Simulation summary

CuAl2-type Pb₂Au | SCAN | mean atomic volume: 25.6 Å3/atom [observed: volume 25.13 Å³/atom (diffraction)]
wurtzite ZnS | PET-MAD-S 1.6+D3(BJ) (machine-learned potential) | mean atomic volume: 19.3 Å3/atom [observed: volume 19.81 Å³/atom (diffraction)]
CaTiMoO₆ (P312, no. 149), -1% uniaxial deformation along [0001] | r²SCAN | mean atomic volume: 12.5 Å3/atom
PbAl₂HfO₆ (P4/mmm, no. 123), P = 2 GPa | RPBE | mean atomic volume: 10.5 Å3/atom
PrZnPO (R3̄m, no. 166) | GGA-PBEsol | mean atomic volume: 16.9 Å3/atom
Hf₂Zr₃CN₄ (R3̄m, no. 166), biaxial ε∥ = -0.5%, (0001) plane | GGA-PBEsol | mean atomic volume: 11.7 Å3/atom
HfNbTi₂O₈ (Pmmm, no. 47), P = 8 GPa | MACE-MPA-0 (machine-learned potential) | mean atomic volume: 11.2 Å3/atom
Hg2O (Pn-3m), at 0.5 GPa | MACE-MPA-0 (machine-learned potential) | mean atomic volume: 24.3 Å3/atom
Ta₂NbN₃ (P6̄, no. 174), biaxial ε∥ = -1%, (101̄0) plane | GGA-PBEsol | mean atomic volume: 11.1 Å3/atom
Ag (Im-3m) | PW91 | mean atomic volume: 18.0 Å3/atom [observed: Ag (Fm-3m): volume 16.87 Å³/atom (diffraction)]
CrVSe4 (Imma), at 0.5 GPa | GGA-PBE | mean atomic volume: 20.8 Å3/atom
ordered Ga₀.₂₅Al₀.₇₅As (Amm2, no. 38), -3% uniaxial deformation along [100] | r²SCAN+D3(BJ)-ATM | mean atomic volume: 22.2 Å3/atom